DFT results

Crystal	Space group	System	Functional	Remark	Result	experiment
tetragonal NiO (nickelous oxide)	I4/mmm, tetragonal	spins up-up-down	DFT (LDA)	-	largest atomic spin magnetic moment 1.182 μ_B	NiO (rhombohedrally distorted rocksalt, antiferromagnetic, Fm-3m): ordered moment = 1.9 μB (for Ni, 7.7 K, neutron powder diffraction)
monoclinic C$_{4}$H$_{16}$Cl$_{4}$FeN$_{2}$	P2$_{1}$/c, monoclinic	-	HISS	-	largest atomic spin magnetic moment 3.601 μ_B	-
RbMgCrCl6	P312	spins alternating (10-10) planes	DFT (r2SCAN)	-	largest atomic spin magnetic moment 2.946 μ_B; ΔE vs. ferromagnetic start 0.19 meV per Cr atom	-
monoclinic Hf$_{2}$MnSe$_{3}$S$_{3}$	Cm, monoclinic	-	DFT (PBEsol)	-	largest atomic spin magnetic moment 2.982 μ_B	-
cubic GdVO$_{3}$	Pm$\bar{3}$m, cubic	on the lattice of PrVO3	v2-sregTM	doubtful	largest atomic spin magnetic moment 6.648 μ_B	-
CrS2	P-3m1	-	hybrid DFT (HSE06)	-	largest atomic spin magnetic moment 2.857 μ_B	-
monoclinic SrMg$_{2}$NiF$_{8}$	P2/m, monoclinic	spins up-up-down	DFT (LDA)	-	largest atomic spin magnetic moment 1.642 μ_B; total energy relative to the ferromagnetically initialised calculation -1.057 meV per Ni atom	-
tetragonal CdCrSi$_{4}$O$_{10}$	P4/ncc, tetragonal	-	LDA+U	-	largest atomic spin magnetic moment 3.660 μ_B	-
beta-oxygen (O)	-	-2% biaxial strain in the (0001) plane	HSE06+D3	-	largest atomic spin magnetic moment 0.831 μ_B; energy relative to the unstrained structure 1.526 meV/atom; mean biaxial stress (tension positive) -0.233 GPa	-
tetragonal Ag$_{2}$FeCuP$_{2}$O$_{8}$	P$\bar{4}$, tetragonal	+1.5% uniaxial strain along [001]	hybrid DFT (HSE06)	doubtful: it relaxed to a cell whose proportions differ from the given one's by over 8%	largest atomic spin magnetic moment 3.538 μ_B; energy relative to the unstrained structure 0.190 meV/atom; axial stress under uniaxial loading (tensile positive) 0.271 GPa	-
rhombohedral BaNiTe$_{2}$O$_{8}$	R$\bar{3}$, rhombohedral	spins up-up-down	LDA+U	-	largest atomic spin magnetic moment 1.696 μ_B; total energy relative to the ferromagnetically initialised calculation 0.508 meV per Ni atom	-
MnTiCl6	R-3	-	DFT (LDA)	-	largest atomic spin magnetic moment 4.218 μ_B	-